First-principles data

NiCo2Al3 (space group P4/mmm) | AM05 | mean atomic volume: 11.5 Å³ per atom
VFeO3 (space group R3) | SevenNet-0 (machine-learned potential) | mean atomic volume: 10.6 Å³ per atom
AgAlSnS4 (space group I-4) | DFT (r2SCAN) | mean atomic volume: 24.2 Å³ per atom
ScY3Ag2 (space group P4/mmm) | DFT (PBEsol) | mean atomic volume: 24.5 Å³ per atom
FeNiCu2 (space group I-4m2) | DFT (r2SCAN) | mean atomic volume: 11.4 Å³ per atom
FrRbS4 (space group C2/m) | DFT (PBEsol) | mean atomic volume: 29.4 Å³ per atom
Ca3SrO4 (space group Cmmm) | rigid-ion Morse (force field) | mean atomic volume: 14.4 Å³ per atom
In2ZrF6 (space group P-3m1) | optB88-vdW | mean atomic volume: 17.4 Å³ per atom
CsCl-type RhIn, biaxially strained by +1.6% in the (110) plane | PET-OMat-S (machine-learned potential) | mean atomic volume: 17.2 Å³ per atom; vs experiment: unstrained RhIn (Pm-3m): volume 16.32 Å³/atom (diffraction)
ordered Si0.25Ge0.75 (space group R-3m) | DFT (PBEsol) | mean atomic volume: 22.0 Å³ per atom
Sc2S3 (space group C2/c) | DFT (PBEsol) | mean atomic volume: 20.5 Å³ per atom
Sr2PdAgN (space group P4/mmm) | DFT (PBEsol) | mean atomic volume: 21.8 Å³ per atom
Pd9CdIn2 (space group P-3m1) | HISS | mean atomic volume: 16.0 Å³ per atom
Pd3PtAg2S6 (space group P-3m1), at 16 GPa | PET-OMat-S (machine-learned potential) | mean atomic volume: 15.9 Å³ per atom
SrYAg2 (space group P4/mmm) | PET-OMAD-S (machine-learned potential) | mean atomic volume: 25.6 Å³ per atom
SnC7 (space group P-43m) | AM05+SOC | mean atomic volume: 8.0 Å³ per atom
ScAg4Al (space group F-43m) | hybrid DFT (HSE06) | mean atomic volume: 18.8 Å³ per atom
ordered Sn0.4Si0.2Ge0.4 (space group R3m), at 6 GPa | PET-OMat-S (machine-learned potential) | mean atomic volume: 25.3 Å³ per atom
Sc2GeSe4 (space group Fd-3m) | DFT (PBEsol) | mean atomic volume: 25.0 Å³ per atom
tetragonal perovskite PbTiO3 | PET-OMat-S (machine-learned potential) (remark: doubtful: it relaxed to a cell whose proportions differ from the given one's by over 8%) | mean atomic volume: 14.0 Å³ per atom; vs experiment: volume 12.68 Å³/atom (298 K, diffraction)
Sr2TlTaO6 (space group Fm-3m) | MACE-MPA-0+D3(BJ) (machine-learned potential) | mean atomic volume: 14.6 Å³ per atom
Cd2HgTe3 (space group Cmc2_1) | DFT (r2SCAN) | mean atomic volume: 35.4 Å³ per atom
NbCu (space group P4/mmm) | MS2 | mean atomic volume: 14.6 Å³ per atom
CaLiYIn (space group F-43m) | hybrid DFT (HSE06) | mean atomic volume: 27.2 Å³ per atom